DFT results

DFT-HSE06 predicts that TlBi(PO4)2 [C2/m] has a computed minimum vertical gap between the valence and conduction bands of 4.11 eV.
r2SCAN+rVV10 gives the (010) facet of cerium diphosphide [P21/c] a surface energy per unit area of 1.03 J/m2.
DFT-r2SCAN predicts that Hg1201 [P4/mmm] has a theoretical density of 6.88 g/cm^3, a decomposition energy ΔE_d (compound minus competing phases) of -6 meV atom⁻¹ and an atomization energy per atom of 4.30 eV atom⁻¹.
In experiments on Li2CO3 (C2/c), the formation enthalpy is -1200 kJ/mol (thermochemical compilation). DFT-r2SCAN gives high-pressure hexagonal lithium carbonate a heat of formation of -1.98 eV atom⁻¹.
DFT-HSE06 predicts that BaCa3Te4 [R-3m] has a computed minimum vertical gap between the valence and conduction bands of 3.02 eV.
Our DFT code (rVV10) predicts that ATS-type SiGeO4 with 12 S bridges has a low-frequency dielectric constant of 5.02, a −ΔE_ads(H2O) of 41.2 kJ/mol and a theoretical density of 2.17 g/cm^3.
r2SCAN+D4 gives the (001) surface of HfNI [P4/nmm] a surface energy per unit area of 0.10 J/m2.
When Ba3PbO (Pm-3m) is measured, the volume is 32.54 Å³/atom (diffraction). r2SCAN+rVV10 gives inverse perovskite Ba3PbO [Pm-3m] a V/N of 32.4 Å³/atom.
Experimentally, MoS2 (R3m) has a volume of 17.73 Å³/atom (diffraction). r2SCAN+rVV10 gives 3R-molybdenum disulfide [R3m] a V/N of 18.0 Å³/atom.
r2SCAN+rVV10 predicts that the (110) facet of RaBaPt [F-43m] has a surface energy per unit area of 0.57 J/m2.
DFT-r2SCAN gives TiGeSe [P4/nmm] a net spin moment of 0.00 μB per atom.
PBE-D3(BJ) predicts that zeolitic SiO2 (IZA code LAU) under 1 bar at 243 K has an energy relative to quartz of 11.5 kJ/mol per T.
r2SCAN+rVV10 gives Ba2Ca(O2)3 [P21/c] a heat of formation of -2.14 eV atom⁻¹.
DFT (LDA) gives Zr3Co2RuSb3 [I-4m2] a theoretical density of 8.51 g/cm^3 and an electronic DOS g(E_F) of 0.87 per eV per atom.
DFT-r2SCAN predicts that Os4B5 [P63/mmc] has a V/N of 9.9 Å³/atom.
DFT-r2SCAN gives PbAlF7 [Imma] a net spin moment of 0.00 μB per atom.
VASP (PBEsol with hybrid band edges) gives GaSb:Zn (20% GaAs, [Zn] = 10^19.7 cm⁻³, growth temperature 550 °C, anion share 0.42) (remark: in holes, at the solubility limit) a base-10 logarithm of the doping limit per cm³ of 19.99.
DFT-r2SCAN predicts that LaSmThAl6 [P6mm] (remark: 4f moments left out) has a net spin moment of 0.00 μB per atom.
r2SCAN+U, at the ground state's structure gives K4Ca(CN2)3 [R-3m] an estimated 5d level depth (E_C − E_5d) of divalent europium of 0.15 eV.
DFT-r2SCAN gives Ni5B2 [C2/c] a computed band gap of 0.00 eV.
DFT-r2SCAN gives kyanite-type Al2GeO5 a net spin moment of 0.00 μB per atom.
VASP (r2SCAN) predicts that GaAs:Si ([Si] = 4×10¹⁴ cm⁻³, ε = +0.3%) (remark: the next with an even envelope) has an energy splitting to the next level of 12.2 meV.
DFT-r2SCAN predicts that CaCuAs [P63/mmc] has a net spin moment of 0.00 μB per atom.
r2SCAN+rVV10 predicts that CsPdTe [C2/m] has a net spin moment of 0.00 μB per atom.
DFT-r2SCAN predicts that AcPtGa [P-62m] has a V/N of 23.6 Å³/atom.
r2SCAN+U gives Ruddlesden-Popper Sr2MnO4 a heat of formation of -2.74 eV atom⁻¹.
r2SCAN, with faces that a learned potential relaxed and DFT didn't gives Pr4Zn2P2O5 [R-3m] (face: (1 0 15)) a formation energy of a 5 nm nanoparticle from MLIP-relaxed slabs (no DFT relaxation) of -2.409 eV atom⁻¹.
PET-OMATPES, in a cluster expansion on structures that the potential relaxed and DFT didn't predicts that Heusler Co2HfSn [Fm-3m] (pair: Hf Sn) has an anti-site defect concentration at T = 1000 K (MLIP-trained CE) of 0.0 % and an E_ord (MLIP-CE) of 196 meV atom⁻¹.
r2SCAN+rVV10 predicts that ZnInIO6 [P42nm] has a heat of formation of -1.11 eV atom⁻¹.
r2SCAN+rVV10 predicts that aluminum arsenate [I41md] has an electron effective mass m* of 0.36 m₀.
r2SCAN+rVV10 predicts that CdZnO2 [I-42d] has a theoretical density of 6.37 g/cm^3, a decomposition energy ΔE_d (compound minus competing phases) of 73 meV atom⁻¹ and an atomization energy per atom of 3.59 eV atom⁻¹.
Our DFT code (PBE) predicts that V Σ3(112) GB + Y has a γ_GB of 0.130 J/m2, a solute segregation energy of -0.019 eV per solute, a segregation energy of the most weakly bound segregant of -0.019 eV and an excess free volume per unit boundary area of 1.11 Å.